DFT results

formula & symmetry & case & method & remark & result & experimental value \\
\hline
MgAu$_2$Al & P4/mmm, tetragonal & - & LDA & - & formation energy from the elements -0.5 eV atom⁻¹ & - \\
HgZnSe$_2$ & I$\bar{4}$2d, tetragonal & - & MACE-MPA-0+D3(BJ) (machine-learned potential) & - & formation energy from the elements -0.4 eV atom⁻¹ & - \\
In$_2$Ga$_5$N$_7$ & R3m, rhombohedral & - & PBEsol & - & elastic tensor component C$_{33}$ 354.0 GPa; elastic tensor component C$_{44}$ 64.70 GPa; Hill-averaged Poisson ratio 0.292; Vickers hardness predicted by an empirical model 12.17 GPa; v$_L$ (polycrystal) 6.540 km s⁻¹; polycrystalline shear wave velocity 3.544 km s⁻¹ & - \\
Nb$_6$Cr & C2/m, monoclinic & uniaxially strained by +1% along [100], zero transverse strain & PBEsol & without LO-TO splitting & top zone-centre optical mode 231 1/cm & - \\
Mg$_3$TaRh$_4$ & R$\bar{3}$m, rhombohedral & - & HSE06 & - & theoretical VBM–CBM gap 0.0 eV & - \\
MgRhN & P4$_2$/mmc, tetragonal & - & HISS & - & density of states within about 0.4 eV of the Fermi energy 0.264 states/eV per atom & - \\
Heusler ScPd2Sn & Fm-3m & - & HSE06 & - & theoretical VBM–CBM gap 0.0 eV & band gap = 0 eV (a metal, no gap) \\
MgZr$_4$Cu & P4/mmm, tetragonal & - & r²SCAN & - & theoretical VBM–CBM gap 0.0 eV & - \\
TlMgGaI$_2$Br$_4$ & C2, monoclinic & - & r²SCAN & - & avg. NN distance at the Ga site (6 neighbors) 2.640 Å & - \\
Rb$_2$ZrClI$_4$Br & I4mm, tetragonal & - & LDA & - & theoretical VBM–CBM gap 1.6 eV & - \\
Sn$_2$Si$_3$C$_4$Ge & P3m1, trigonal & uniaxially strained by -0.5% along [11$\bar{2}$0] & HSE06 & - & density of states within about 0.2 eV of the Fermi energy 0.081 states/eV per atom; energy difference ΔE with respect to the unstrained lattice 0.263 meV/atom; uniaxial stress (tension positive) -1.251 GPa & - \\
SrCa$_3$S$_4$ & P4/mmm, tetragonal & - & HSE06 & without LO-TO splitting & top zone-centre optical mode 290 1/cm & - \\
Co$_2$PdSn$_4$ & R$\bar{3}$m, rhombohedral & (0001) in-plane biaxial strain of +0.75% & MACE-MPA-0 (machine-learned potential) & - & energy difference ΔE with respect to the unstrained lattice 0.964 meV/atom; average in-plane stress (tensile positive) 1.062 GPa & - \\
CoCrF$_6$ & R$\bar{3}$, rhombohedral & cell parameters taken from CoWF$_6$ & MVS & - & magnetic moment 0.8 μB/atom & - \\
AcAs$_4$K$_2$LaLi$_4$ & C2/m, no. 12 & +0.5% biaxial strain in the (001) plane & PET-OMat-S+D3(BJ) (machine-learned potential) & - & atomic volume 24 A^3/atom & - \\
Mo$_3$Cu & Immm, orthorhombic & - & LDA & - & theoretical VBM–CBM gap 0.0 eV & - \\
WTiSiGe$_3$ & Cm, monoclinic & - & HISS+SOC & - & theoretical VBM–CBM gap 0.0 eV & - \\
InAl$_5$P$_6$ & C222, orthorhombic & - & PET-OMat-S+D3(BJ) (machine-learned potential) & - & atomic volume 21 A^3/atom & - \\
RbK2ScCl6 & R-3 & - & PBEsol & - & Debye temperature from elastic wave velocities 181.0 K & - \\
chalcopyrite CuAlTe$_2$ & - & (100) in-plane biaxial strain of +1.5% & HSE06 & - & atomic volume 28 A^3/atom & - \\
hexagonal NbB$_2$ & - & - & HISS+SOC & - & theoretical VBM–CBM gap 0.0 eV & band gap = 0 eV (a metal, no gap) \\
tetragonal ordered ZnS$_{0.25}$Se$_{0.25}$Te$_{0.5}$ & I-42m & - & r²SCAN & - & atomic volume 25 A^3/atom & - \\
ScZrTi$_2$P$_2$ & I4mm, tetragonal & - & PBEsol & - & density of states within about 0.2 eV of the Fermi energy 0.729 states/eV per atom; VRH shear modulus G 86.63 GPa; Young's modulus (Voigt–Reuss–Hill average) 216.2 GPa; elastic tensor component C$_{11}$ 217.1 GPa; elastic tensor component C$_{12}$ 124.5 GPa; elastic tensor component C$_{13}$ 76.17 GPa & - \\
MgYPd$_4$ & F$\bar{4}$3m, cubic & - & r²SCAN & - & theoretical VBM–CBM gap 0.0 eV & - \\
Ti$_3$MoSi$_2$ & Cmmm, orthorhombic & - & r²SCAN & - & density of states within about 0.2 eV of the Fermi energy 0.801 states/eV per atom; free-carrier plasma energy averaged over all directions 3.545 eV; (ρλ)_avg over directions 12.49 10⁻¹⁶ Ω m² & - \\
NbTi$_2$SiC$_4$ & P3m1, trigonal & - & AM05 & - & theoretical VBM–CBM gap 0.0 eV & - \\
LaBr2 & R3m & +1.2% biaxial strain in the (0001) plane & r2SCAN+D3(BJ) & without LO-TO splitting & top zone-centre optical mode 178 1/cm & - \\
ZnCuAg$_4$ & C2/m, monoclinic & - & PET-MAD-S 1.6 (machine-learned potential) & without LO-TO splitting & top zone-centre optical mode 183 1/cm & - \\
Mg$_7$HgO$_8$ & Cmmm, orthorhombic & - & DD-r2SCANH & - & theoretical lowest direct bandgap 4.698 eV & - \\
Co$_2$NiAl & P4/mmm, tetragonal & - & HSE03 & without LO-TO splitting & top zone-centre optical mode 337 1/cm & - \\
MnGa$_4$ & Pnnm, orthorhombic & - & r²SCAN & not the ground state; doubtful: it relaxed to a cell whose proportions differ from the given one's by over 8% & lowest optical phonon frequency at Γ (imaginary shown as negative) 38.33 1/cm & - \\
ScPtNiSn & F$\bar{4}$3m, cubic & - & HSE06 & - & K$_0$ 150 GPa & - \\